## Zr$_7$Pt$_3$(10$\bar{1}$1) slab [P6$_3$mc]
r²SCAN results
γ$_{surf}$: 1.8 J/m^2

## Ba$_2$HfO$_4$ [I4/mmm], start: r²SCAN
GW (G0W0@r2SCAN) results
theoretical E$_{gap}$: 5.3 eV

## triclinic LiO₈SmW₂ [P1̄]
HSE results
remark: 4f levels left out
theoretical E$_{gap}$: 5.0 eV

## Zr$_3$AlC$_2$ MAX phase [P6$_3$/mmc], neutral point defect V$_{Al}$
r²SCAN results
change in net spin moment caused by a single vacancy: 0.00 Bohr magnetons

## Ca$_2$BeAsP [Cmc2$_1$]
HSE results
theoretical E$_{gap}$: 0.3 eV

## delta-Ni$_5$Ga$_3$(130) slab, spin-unpolarized
r²SCAN results
γ$_{surf}$: 1.9 J/m^2

## Rb$_2$SrBr$_4$ [Cmce]
DD-r2SCANH with spin-orbit coupling results
DD-r²SCANH direct–fundamental gap difference E$_g$,dir − E$_g$: 0.00 eV

## In$_5$P$_3$Te$_3$ [P222$_1$]
the study of doping limits (r2SCAN+rVV10, against HSE06's band edges) results
p-type dopability limit above the valence band edge: -0.11 eV
n-type Fermi-level pinning position below the conduction band edge: -0.25 eV

## Pb$_7$Bi$_4$Se$_{13}$ [C2/m]
HSE results
theoretical E$_{gap}$: 1.0 eV
experimental value: optical gap = 0.23 eV (at an unstated temperature, by diffuse reflectance)

## ZnSnSbP [Cc], temperature: 300, carriers: electrons, doping: 19
AMSET in r2SCAN with spin-orbit coupling results
electron mobility at 300 K (AMSET): 8144 cm2/V·s
S (AMSET, n$_e$ = 10¹⁹ cm⁻³, T = 300 K): -83 μV K⁻¹

## Ba$_8$Pt$_8$CrTe$_7$O$_{48}$ [P312], spin-unpolarized
r2SCANh results
D$_{calc}$: 6.63 g/cm3

## Ni3Si [I4/mmm]
r²SCAN results
atomic volume: 10 Å3/atom